Formula & Space group & Case & Method & Remark & Formation energy per atom [eV per atom] & measured \\
\hline
Sr2GaSiN & P21/m & - & DFT-HSE06 & doubtful: it includes the strain energy of another functional's geometry & -0.62 & - \\
HfPd2Te3Se3 & P3m1 & - & MACE-MPA-0 (machine-learned potential) & - & -0.57 & - \\
KTaO3 & R-3 & - & RPA@r2SCAN & - & -2.82 & KTaO3 (perovskite, Pm-3m): formation enthalpy = -1408 kJ/mol, or -2.919 eV/atom (powder, calorimetry) \\
Sr3Rh7Cu2 & R-3m & - & DFT-r2SCAN & - & -0.20 & - \\
CdPb3S2SeTe & I4mm & - & DFT-PBEsol & - & -0.44 & - \\
BeSiN2 (beryllium silicon nitride) & P3m1 & - & DFT-PBEsol & - & -1.14 & - \\
PInO3 & Pnma & - & DFT-PBEsol & - & -1.69 & - \\
Pd2AuMg & P42/mmc & - & DFT-r2SCAN & - & -0.48 & - \\
Ni5CoPd3Pt & Pmm2 & - & MACE-MPA-0 (machine-learned potential) & - & 0.01 & - \\
Ba2Cd2As2O & I4/mmm & - & MACE-MPA-0 (machine-learned potential) & - & -0.98 & - \\
WTiV2O8 & Cm & - & TM & doubtful: it includes the strain energy of another functional's geometry & -2.44 & - \\
Sn3Bi6Te11Se & Cm & - & r2SCAN+rVV10 & - & -0.28 & - \\
WRh3 & P63/mmc & - & DFT-PBEsol & - & -0.30 & - \\
TiVSn2S8 & P-3m1 & - & DFT (LDA) & doubtful: it includes the strain energy of another functional's geometry & -0.78 & - \\
K4F3Br & Pmmm & - & DFT-PBEsol & - & -2.44 & - \\
TiNi4Cu5 & P4/mmm & - & PET-OMat-S (machine-learned potential) & - & 0.04 & - \\
LiAlPb2O6 & P-31m & - & DFT-r2SCAN & - & -1.57 & - \\
Ta5Fe & Cmmm & moments aligned ferromagnetically & DFT-r2SCAN & - & 0.05 & - \\
ordered Mg0.5Cd0.5Se & I-42d & - & DFT-PBEsol & - & -0.89 & - \\
CrAl & Fd-3m & - & r2SCAN+rVV10 & - & -0.16 & - \\
Au2NiSn & P4/mmm & - & DFT-r2SCAN & - & 0.11 & - \\
V2ZrCo3 & P4/mmm & - & vdW-DF-cx & doubtful: it includes the strain energy of another functional's geometry & -0.19 & - \\
LuInH4F2 & I4/mmm & - & DFT-r2SCAN & - & -1.22 & - \\
Y2ZrN3 & P-3m1 & - & LAK & doubtful: it includes the strain energy of another functional's geometry & -1.89 & - \\
In8AlGaP6Sb4 & C2 & - & PET-OMAD-S (machine-learned potential) & - & -0.14 & - \\
Sc3Mn2Pd & P4/mmm & - & DFT-r2SCAN & doubtful: it includes the strain energy of another functional's geometry & -0.27 & - \\
ordered Sc0.6Al0.2Ga0.2N & Imm2 & - & PET-MAD-S 1.6 (machine-learned potential) & - & -1.58 & - \\
SrAg2SeTe & P3m1 & - & PET-OMAD-S (machine-learned potential) & - & -0.77 & - \\
Al3ScO6 & R-3 & - & DFT-PBEsol & - & -3.06 & - \\
ordered Mg0.2Hg0.8S0.6Te0.4 & R3m & - & DFT-r2SCAN & - & -0.33 & - \\
Zr5MnSb3 & P63/mcm & moments aligned ferromagnetically & DFT-PBEsol & - & -0.64 & - \\
TaPt6Pb & P4/mmm & - & DFT-r2SCAN & - & -0.43 & - \\